{"formula": "Nb6AlBi", "sg": "Pm-3", "xc": "r²SCAN", "calculated bandgap [eV]": 0.00}
{"formula": "BaRbAs", "sg": "No. 194", "xc": "GW (G0W0 from HSE06)", "calculated bandgap [eV]": 1.50}
{"formula": "rhombohedral barium titanium oxide", "case": "-1.6% isotropic strain within the (11-20) plane", "xc": "TPSS", "V/N [Å^3/atom]": 12.6, "lab value": "unstrained BaTiO3 (R3m): volume = 12.83 Å³/atom (diffraction)"}
{"formula": "germanium(IV) selenide", "sg": "No. 186", "case": "in the SnSe2 lattice", "xc": "LDA (VWN)", "electronic density of states near the Fermi level (within about 0.2 eV) [states/eV per atom]": 0.386}
{"formula": "Nb2YLaO8", "sg": "No. 82", "xc": "HSE", "calculated bandgap [eV]": 5.69}
{"formula": "SnPdZr", "sg": "No. 216", "case": "+1% isotropic strain within the (111) plane", "xc": "PET-MAD-S 1.6 (machine-learned potential)", "strain energy Es [meV per atom]": 3.038, "average in-plane stress (tensile positive) [GPa]": 2.218}
{"formula": "tetragonal lead titanium oxide", "case": "uniaxial [100] strain of -1%", "xc": "GGA-PBEsol", "V/N [Å^3/atom]": 12.8, "lab value": "unstrained PbTiO3 (P4mm): volume = 12.66 Å³/atom (90 K, diffraction)"}
{"formula": "chalcopyrite AGS", "case": "uniaxial [001] strain of +0.75%", "xc": "N12", "strain energy Es [meV per atom]": 0.105, "uniaxial stress σ (positive in tension) [GPa]": 0.286}
{"formula": "InAl4P5", "sg": "I-4m2", "xc": "LDA", "calculated minimum direct band gap [eV]": 1.403}
{"formula": "Mg3Zn2S4Te", "sg": "P1", "xc": "GGA-PBEsol", "longitudinal wave velocity of the polycrystalline aggregate [km/s]": 5.088, "speed of sound (shear waves, polycrystal) [km/s]": 2.487, "Debye temperature ΘD from the average sound velocity [K]": 293.2}
{"formula": "AuIr3Sr2", "sg": "No. 166", "xc": "PET-OMat-S (machine-learned potential)", "heat of formation [eV per atom]": -0.31}
{"formula": "MoHf", "sg": "No. 67", "case": "in the TiMo lattice", "xc": "rSCAN", "electronic density of states near the Fermi level (within about 0.2 eV) [states/eV per atom]": 0.963, "mean magnitude of the group velocity on the Fermi surface [10⁵ m/s]": 4.469}
{"formula": "ZnCrF6", "sg": "R-3", "case": "+2.4% uniaxial strain along [0001]", "xc": "HISS", "net spin moment [Bohr magnetons per atom]": 0.25}
{"formula": "ZnK2RbCsAs2", "sg": "No. 160", "xc": "GGA-PBEsol", "heat of formation [eV per atom]": -0.42}
{"formula": "InSrBa", "sg": "No. 216", "xc": "MS-B86bl", "electronic density of states near the Fermi level (within about 0.2 eV) [states/eV per atom]": 1.507, "mean magnitude of the group velocity on the Fermi surface [10⁵ m/s]": 1.873}
{"formula": "digallium trisulfide", "sg": "No. 44", "case": "+1% isotropic strain within the (001) plane", "xc": "B1WC", "calculated minimum direct band gap [eV]": 2.629, "lab value": "unstrained Ga2S3 (Cc): band gap = 2.8 eV"}
{"formula": "BiNbMg4N6", "sg": "No. 8", "xc": "HSE", "calculated minimum direct band gap [eV]": 2.777}
{"formula": "SrC6", "sg": "No. 166", "xc": "r²SCAN", "electrical resistivity at 300 K [uOhm cm]": 14.4}
{"formula": "antiperovskite InSc3N", "sg": "No. 221", "xc": "PET-OMat-S (machine-learned potential)", "V/N [Å^3/atom]": 17.9, "lab value": "volume = 17.60 Å³/atom (diffraction)"}
{"formula": "Ga2PdPtTi2", "sg": "No. 187", "xc": "GGA-PBEsol", "V/N [Å^3/atom]": 14.9}
{"formula": "SnAg2Pd3", "sg": "No. 10", "xc": "OFR2", "electronic density of states near the Fermi level (within about 0.4 eV) [states/eV per atom]": 0.298}
{"formula": "RuGa2", "sg": "Fddd", "case": "at 6 GPa", "xc": "r²SCAN", "lattice parameter along the a axis [Å]": 4.677, "b lattice parameter [Å]": 8.079, "lattice constant c [Å]": 8.625, "crystal density [g/cc]": 9.804, "nearest-neighbor distance averaged over all atoms [Å]": 2.539, "minimum distance from Ru to its nearest neighbors [Å]": 2.539, "lab value": "RuGa2 (orthorhombic TiSi2 type, Fddd): a = 8.19, c = 8.712 Å (ceramic, powder XRD, on the paper's own axes)"}
{"formula": "AlGeTe3", "sg": "No. 162", "case": "in the AlSiTe3 lattice", "xc": "r²SCAN+rVV10", "remark": "without LO-TO splitting", "maximum zone-center phonon frequency (no LO-TO splitting) [cm⁻¹]": 301}
{"formula": "NaB2NbO6", "sg": "R-3", "xc": "evGW0@r²SCAN", "calculated minimum direct band gap [eV]": 6.114}
{"formula": "GaAl3N4", "sg": "P3m1", "case": "+1.2% uniaxial strain along [0001]", "xc": "HSE", "calculated bandgap [eV]": 4.59, "lab value": "Al0.75Ga0.25N (alloy, wurtzite, P63mc): band gap = 5.25 eV (film, 300 K, deep-UV photoluminescence)"}
{"formula": "Cu2NiLa", "sg": "No. 160", "xc": "HSE", "V/N [Å^3/atom]": 18.3}
{"formula": "CoV", "sg": "No. 221", "xc": "HSEsol", "net spin moment [Bohr magnetons per atom]": 1.00}
{"formula": "Cu3Mg", "sg": "No. 139", "xc": "r²SCAN", "basal-plane resistivity due to electron-phonon scattering at 300 K [uOhm cm]": 3.488, "phonon-induced electrical resistivity in the c direction at 300 K [uOhm cm]": 3.387, "electron-phonon coupling constant λ": 0.209, "mean free path le of conduction electrons at 300 K [nm]": 22.46}
{"formula": "CdScNaCl6", "sg": "No. 143", "xc": "GGA-PBEsol", "total (electronic + ionic) dielectric constant": 20.8}
{"formula": "LaIrAs", "sg": "I41md", "case": "+2% biaxial strain in the (100) plane, other dimensions held", "xc": "r²SCAN", "nearest-neighbor distance averaged over all atoms [Å]": 2.746, "minimum distance from As to its nearest neighbors [Å]": 2.482, "distance from As to its farthest first-shell neighbor [Å]": 2.511}
{"formula": "AlBP2", "sg": "No. 160", "case": "at p = 2 GPa", "xc": "GGA-PBEsol", "remark": "without LO-TO splitting", "maximum zone-center phonon frequency (no LO-TO splitting) [cm⁻¹]": 716}
{"formula": "GaRu2Y2", "sg": "No. 71", "xc": "r²SCAN", "calculated bandgap [eV]": 0.00}